DFT results

r2SCAN+rVV10 gives CsCl-type PdBe a ΔEf of -0.57 eV/atom.
r2SCAN predicts that TmAg2SbS4 (space group P2) has a ΔEf of -0.87 eV/atom.
PBEsol predicts that orthorhombic intermetallic BaPd2Al5 (space group Immm, #71) has a ΔEf of -0.62 eV/atom.
r2SCAN gives cubic intermetallic LuScRu2 (space group Fm-3m, #225) a ΔEf of -0.50 eV/atom.
r2SCAN predicts that trigonal ruthenium iridium boride RuIr3B (space group P3m1, #156) has a ΔEf of -0.09 eV/atom.
r2SCAN+rVV10 predicts that monoclinic sodium trifluoroberyllate (space group C2/c, #15) has a ΔEf of -3.31 eV/atom.
r2SCAN gives hexagonal yttrium rhenium carbide YReC2 (space group P63/mmc, #194) a ΔEf of -0.19 eV/atom.
r2SCAN gives monoclinic arsenic oxychloride (space group P21, #4) a ΔEf of -1.09 eV/atom.
r2SCAN+rVV10 predicts that trigonal manganese tin sulfide Mn2SnS3 (space group P-3m1, #164) has a ΔEf of -0.82 eV/atom.
r2SCAN predicts that trigonal Ge2 O6 Pt1 (space group P-31m, #162) has a ΔEf of -1.34 eV/atom.
r2SCAN predicts that rhombohedral B2 Cs1 O6 Ta1 (space group R-3m, #166) has a ΔEf of -2.63 eV/atom.
r2SCAN predicts that ScRhSb (space group Pnma) has a ΔEf of -0.99 eV/atom.
r2SCAN predicts that tetragonal intermetallic Zr3Ir (space group I-42m, #121) has a ΔEf of -0.57 eV/atom.
r2SCAN gives La2CuGe2 (space group C2/m) a ΔEf of -0.78 eV/atom.
As measured, Li2B4O7 (I41cd) has a formation enthalpy of -3390 kJ/mol (298.15 K, National Bureau of Standards selected thermochemical value). r2SCAN+rVV10 predicts that tetragonal lithium tetraborate (space group I41cd, #110) has a ΔEf of -2.62 eV/atom.
r2SCAN gives orthorhombic Ge2 Na3 O7 Sc1 (space group Pnma, #62) a ΔEf of -2.30 eV/atom.